formula	symmetry	system	theory	remark	result	experimental value
NbWMo2S8	Pmm2	substitutional vanadium on the Mo site (site 1 of 2), on 1 of 4 sublattice sites	revPBE	doubtful	DOS within ~0.4 eV of E_F 0.310 states/eV per atom	-
ordered Cs0.5K0.5F(110)	P4/mmm	d_slab = 11.7 Å	RPBE	doubtful: it includes the strain energy of another functional's geometry	surface energy 0.02 J/m²	-
Li2PdH4(101)	I4/mmm	d_slab = 3.7 Å	PBEsol	-	ionisation energy 5.75 eV	-
ordered Ge0.5Si0.5O2	I-4	-	HSE06@PBE	-	calculated maximum bandgap in the neighbourhood of the Fermi energy 6.521 eV; calculated energy gap between occupied and unoccupied states 6.521 eV	-
KLaHf2O6(100)	I-42m	d_slab = 5.7 Å	SevenNet-l3i5 (machine-learned potential)	-	surface energy 0.86 J/m²	-
ruthenium arsenide(001)	Pnma	d_slab = 6.3 Å	r2SCAN	-	average distance from each atom to its closest neighbor 2.437 Å; extent of the slab's atomic coordinates along the surface normal 5.465 Å; shortest interatomic distance d_min 2.413 Å	-
SnGeSiN4(010)	P21/m	d_slab = 7.8 Å	PBEsol	-	ionisation energy 5.74 eV	-
SiSSe	P3m1	two-dimensional crystal, 5-layer stack	PET-MAD-S 1.6+D3(BJ) (machine-learned potential)	-	cleaving energy 0.41 J/m²	-
ordered Hf0.5Zr0.5SiO4	I-4m2	neutral Si vacancy (site 1 of 2), supercell of 36 atoms	PBEsol	-	mean outward NN displacement Δr around the defect 0.046 Å; max. displacement of host atoms 0.080 Å	-
BaSrZnWO6	F-43m	-	PBEsol	-	ε(0) 42.0	-
NiZnAl4(100)	I422	d_slab = 6.0 Å	PBEsol	-	surface energy 1.24 J/m²	-
Al3PAs2(010)	Cc	d_slab = 6.0 Å	SCAN	doubtful: it includes the strain energy of another functional's geometry	surface energy 1.01 J/m²	-
hcp lanthanum(10-10)	P63/mmc	d_slab = 15.9 Å	PBEsol	doubtful: the k-mesh, or the interpolation on it, may be too coarse	DOS within ~0.2 eV of E_F 1.740 states/eV per atom	-
Ti2IrNiSi2(100)	Pmn21	d_slab = 5.6 Å	MACE-MPA-0 (machine-learned potential)	-	surface energy 2.41 J/m²	-
2H-LiNbS2(11-20)	-	d_slab = 5.0 Å	PBE	doubtful: it includes the strain energy of another functional's geometry	surface energy 1.35 J/m²	-
MoReS3Te	P3m1	-	LDA	-	DOS within ~0.4 eV of E_F 0.310 states/eV per atom	-
ordered Cd0.5Hg0.5S0.5Te0.5(11-20)	R3m	d_slab = 8.9 Å	PBEsol	-	E_vac − E_CBM 4.51 eV	-
ordered Ge0.3Si0.7	Cm	substitutional Al on the Si site (site 6 of 7), on 1 of 21 sublattice sites	LDA	-	unit cell dimension a 12.85 Å; b-axis length 3.868 Å; c lattice constant 9.474 Å; average distance from the impurity site to the 4 nearest atoms 2.417 Å; relative variation of the volume per atom 0.875 %	-
MgInAlO4	R3m	substitutional Sc on the Mg site, on 1 of 4 sublattice sites	PBE	-	unit cell dimension a 3.348 Å; c lattice constant 25.65 Å; average distance from the impurity site to the 4 nearest atoms 2.008 Å; relative variation of the volume per atom 2.988 %	-
ordered Al0.75In0.25	I4/mmm	-	LDA	doubtful: it includes the strain energy of another functional's geometry	formation energy per atom 0.13 eV per atom	-
PdTa2S4Se2	Cm	-	PBE+D3(BJ)	-	unit cell dimension a 11.88 Å; b-axis length 3.267 Å; c lattice constant 10.12 Å; conventional unit cell angle β 116.1 degrees	-
Ga3As2Sb(010)	Imm2	d_slab = 12.3 Å	PBEsol+D3(BJ)	-	E_vac − E_CBM 3.94 eV	-
boron phosphide	-	two-dimensional crystal	PBEsol	-	ionisation energy 5.16 eV	-
Al2InGa3Sb6	Cm	(010) surface, 13.1 Å film	LDA	-	calculated lowest direct band-gap energy E_dir 0.654 eV	-
NiCoPd(11-20)	P3m1	d_slab = 3.9 Å	EAM (force field)	-	surface energy 1.95 J/m²	-
ordered Hf1.5Ti1.5N2	R32	neutral N self-interstitial, 40-atom cell, μ_i = μ_i(pure element)	LAK	doubtful: it includes the strain energy of another functional's geometry	energy of formation -2.90 eV	-
SiC	R-3m	(11-20) surface, 6.2 Å film	PBE	-	surface energy 2.35 J/m²	SiC (phase not stated): mean surface energy 2.8 J/m² (ceramic)
ordered Sc0.6Al0.4N	R-3m	neutral Sc vacancy (site 2 of 2), supercell of 40 atoms	PBE	-	mean outward NN displacement Δr around the defect 0.111 Å; max. displacement of host atoms 0.113 Å	-
MgTiO3	-	neutral Mg-on-Ti antisite in a sheet, 30-atom cell	r2SCAN	doubtful	E_vac − E_CBM 4.78 eV	-
ordered HfS0.5SeTe0.5	P3m1	substitutional Cl on the S site, 1 in every 4, with +1.2% equibiaxial strain parallel to (0001) in the ordered crystal's frame	PBE+D3(BJ)	-	substitution energy 0.17 eV	-
tetragonal lanthanum oxychloride(100)	-	d_slab = 12.4 Å	BLYP	-	ionisation energy 5.36 eV	-
wurtzite InN	P63mc	(10-10) surface, 12.4 Å film	HSE06	-	calculated band gap 0.83 eV	bulk InN (P63mc): band gap 0.7 eV (photoluminescence)